Calculated properties

Calculations on AgAsCu2STe3 (space group No. 8) with r2SCAN-L yield an electronic DOS in a window of about ±0.2 eV centered on the Fermi energy of 0.151 states/eV per atom.
Calculations on NaCl-type cobalt mononitride with rSCAN (remark: doubtful: it includes the strain energy of another functional's geometry) yield an E − EZB of 219.2 meV per atom.
Calculations on Mn2Mo3Pt2Ni3 (space group P4/mmm) (-1% biaxial strain in the (110) plane) with r2SCAN (remark: doubtful) yield an electronic DOS in a window of about ±0.2 eV centered on the Fermi energy of 0.727 states/eV per atom, a spin polarisation near the Fermi level of -3.27 %, a largest atomic spin magnetic moment of 3.892 μ_B and an average of the two in-plane principal stresses (tension taken as positive) of -2.914 GPa.
Calculations on As2S2Se (space group No. 160) with r2SCAN+D3(BJ) yield a CBM effective mass of 0.22 mₑ.
With rVV10, we obtain for C5FeSe5 (space group No. 15) a frequency of the lowest Γ-point optical mode (negative values denote imaginary frequencies) of 18.99 1/cm.
Calculations on C7H6ClNO2 (space group P-1) (at 6 GPa) with rVV10 yield a cell volume per atom of 8.4 A^3/atom. Experiment gives C7H6ClNO2 (P-1) at ambient pressure a volume of 10.99 Å³/atom (293 K, diffraction).
Calculations on Nb3W4Mo intermetallic (space group No. 123) (ε_[110] = -3%, uniaxial) with PBEsol (remark: doubtful: two programs disagree under PBEsol) yield a n(589 nm) of 3.532 and an optical constant k at λ = 589 nm of 3.776.
Calculations on digallium pentatelluride (Ga2Te5) (space group No. 36) with rev-vdW-DF2 yield a theoretical Eg of 0.73 eV. As measured, Ga2Te5 (I4/m) has a smallest direct gap of 1.36 eV (film, optical absorption corrected for scattering).
Calculations on yttrium oxytelluride (Y2O2Te) (space group No. 139) (same cell size and shape as U2O2Te) with HISS yield a theoretical Eg of 1.93 eV.
Calculations on Zn3MnO4 (space group Pmmm) with rigid-ion Morse (force field) yield a VRH shear modulus G of 100.3 GPa, a VRH-averaged elastic modulus E of 251.2 GPa, a highest Γ-point phonon frequency of the simulation cell of 712.0 1/cm, a Poisson's ratio (Hill) of 0.252, a longitudinal wave velocity of the polycrystalline aggregate of 6.631 km/s and a shear sound speed (polycrystalline) of 3.819 km/s.
Calculations on Ta4RuCo4Ni intermetallic (space group No. 123) with PET-OMat-S (machine-learned potential) yield a formation energy per atom of -0.15 eV atom⁻¹.
With HSE06+D3, we obtain for HfPtO4 (space group C2/m) a cell volume per atom of 12.2 A^3/atom.
Calculations on C24H12Cl4N4O2S8 (space group P-1) with r2SCAN yield an electronic DOS in a window of about ±0.4 eV centered on the Fermi energy of 0.078 states/eV per atom.
With BEEF-vdW, we obtain for C34H44 (space group No. 2) (at 1 GPa) a theoretical Eg of 1.54 eV.
With SevenNet-l3i5+D3(BJ) (machine-learned potential), we obtain for In4GaN5 (space group I-4) a stiffness matrix element C44 of 81.17 GPa, a Poisson's ratio (Hill) of 0.331, a Vickers hardness predicted by an empirical model of 8.037 GPa, a longitudinal wave velocity of the polycrystalline aggregate of 5.616 km/s, a shear sound speed (polycrystalline) of 2.820 km/s and a Debye temperature from elastic constants of 383.0 K.
Calculations on Pd4Ge (palladium germanide) (space group No. 125) with r2SCAN (remark: doubtful) yield an electronic DOS in a window of about ±0.2 eV centered on the Fermi energy of 0.443 states/eV per atom.
With HSE06+D3, we obtain for carbon disulfide (CS2) (space group No. 60) (at 1 GPa) a CBM effective mass of 1.16 mₑ.
With PBEsol, we obtain for CoNiP (cobalt nickel phosphide) (space group No. 129) a B0 of 240 GPa.
Calculations on Pd4Ag3Al intermetallic (space group No. 139) with PBEsol+DMFT yield a max. long-lived d moment (PM state) of 0.005 μ_B, a maximum short-time (τ = 0) d-shell moment of 0.615 μ_B and an effective mass enhancement of 1.014.
Calculations on Ca3Ag2In intermetallic (space group No. 123) with PET-OMat-S (machine-learned potential) yield a frequency of the lowest Γ-point optical mode (negative values denote imaginary frequencies) of 58.74 1/cm.
With WC, we obtain for Hf4InPt4Sb2Tl (space group No. 82) a theoretical minimum direct band gap of 0.829 eV.
With PBEsol, we obtain for WMoO6 (tungsten molybdenum oxide) (space group No. 123) (at 7.5 GPa) an electronic DOS in a window of about ±0.2 eV centered on the Fermi energy of 0.167 states/eV per atom.
Calculations on BaLa2N2O2Sr (space group No. 160) (R3m atomic arrangement with 30% mixed pairs) with SevenNet-l3i5 (machine-learned potential) yield an energy measured from that of the R3m ordering with an unlike-pair fraction of 40% of 29.75 meV per atom.
Calculations on IrNi5 (space group Cmmm) with SevenNet-0 (machine-learned potential) yield a frequency of the lowest Γ-point optical mode (negative values denote imaginary frequencies) of 139.4 1/cm.
With r2SCAN+D3(BJ), we obtain for 1T-NbS2 (space group P-3m1) an electronic DOS in a window of about ±0.2 eV centered on the Fermi energy of 0.605 states/eV per atom and a mean Fermi speed of 4.477 10⁵ m/s.
Calculations on K2SrCd2Te4 (potassium strontium cadmium telluride) (space group No. 12) (ε_biax = -0.8% in the (010) plane) with HSE06 yield an a-axis lattice constant of 17.45 Å, a b of 4.647 Å, a lattice constant c of 8.662 Å, a ρ of 4.538 g/cm3, an average nearest-neighbor distance of 3.057 Å and a shortest bond length from Te to its first coordination sphere of 2.769 Å.
Calculations on Lu2C (lutetium carbide) (space group No. 164) with r2SCAN yield a formation energy per atom of -0.48 eV atom⁻¹.
Calculations on Sn2HfF8 (tin hafnium fluoride) (space group No. 12) (ε_biax = -0.75% in the (001) plane) with evGW0@r2SCAN yield a theoretical Eg of 6.70 eV.
Calculations on Nb6MnIn intermetallic (space group No. 200) with PBEsol yield a frequency of the lowest Γ-point optical mode (negative values denote imaginary frequencies) of 127.3 1/cm.
Calculations on C6H9N3S2 (space group No. 4) with HSE12 yield a CBM effective mass of 2.42 mₑ.
Calculations on CuBiS (copper bismuth sulfide) (space group No. 1) with optB88-vdW yield a theoretical Eg of 0.00 eV.
Calculations on Al4As3Ga2Sb3 (space group No. 156) with r2SCAN yield a Debye temperature from elastic constants of 322.2 K.